{"formula": "InGaZnO4(11-20) surface", "sg": "No. 160", "case": "6.7 Å thick", "xc": "PBE", "ionisation energy [eV]": 6.33}
{"formula": "Cr2S3", "sg": "No. 148", "xc": "HSE06", "theoretical largest energy gap near the Fermi level [eV]": 1.274, "theoretical ε(lowest unoccupied) − ε(highest occupied) [eV]": 1.274, "highest spin magnetic moment among all atomic sites [μ_B]": 2.607, "measured": "band gap 0.98 eV (powder, UV-Vis absorption), ordered moment 1.72 μB (β, for Cr, 4.2 K, Cr I site)"}
{"formula": "Ag3PS4", "sg": "Pmn21", "xc": "PBE", "theoretical E_g [eV]": 1.12, "measured": "band gap 2.43 eV (powder, diffuse reflectance)"}
{"formula": "Co2ZrSi2", "sg": "I4/mmm", "xc": "PBEsol", "near-Fermi-level density of states (DOS, window half-width ≈ 0.4 eV) [states/eV per atom]": 0.554}
{"formula": "monoclinic CoSb2", "xc": "MACE-MPA-0 (machine-learned potential)", "volume per atom [Å³/atom]": 20.5}
{"formula": "MoZrS4", "sg": "No. 187", "case": "Bi incorporated on the S sublattice (BiS) (next to 3 Mo), 1-in-16 replacement", "xc": "PET-OMat-S (machine-learned potential)", "remark": "doubtful: it includes the strain energy of another functional's geometry", "energy of substitution [eV]": 1.64}
{"formula": "L12 Fe3Ge(111) surface", "case": "8.3 Å thick", "xc": "PBE", "near-Fermi-level density of states (DOS, window half-width ≈ 0.2 eV) [states/eV per atom]": 0.659, "DOS spin polarization near E_F [%]": -50.97, "highest spin magnetic moment among all atomic sites [μ_B]": 2.312}
{"formula": "WSTe", "sg": "No. 164", "case": "two-dimensional crystal, layer count 3", "xc": "HSE06@PBE", "remark": "doubtful", "ionisation energy [eV]": 5.17}
{"formula": "Ge6Si", "sg": "No. 12", "case": "neutral Ge on the Si site (GeSi), 56-atom supercell, Si-rich conditions", "xc": "PET-OMat-S (machine-learned potential)", "defect formation energy [eV]": -0.09}
{"formula": "HfSnS2Se2", "sg": "No. 6", "case": "neutral Hf self-interstitial (Hf_i), 24-atom supercell, referenced to the pure elements", "xc": "PBE", "remark": "doubtful: it includes the strain energy of another functional's geometry", "defect formation energy [eV]": -2.86}
{"formula": "Ge5SSeTe3(010) surface", "sg": "No. 8", "case": "4.1 Å thick", "xc": "PBE0@PBE", "ionisation energy [eV]": 5.49}
{"formula": "ordered Mg0.5Zn0.5O(010) surface", "sg": "No. 12", "case": "4.5 Å thick", "xc": "PBEsol", "surface energy per unit area [J m-2]": 2.05}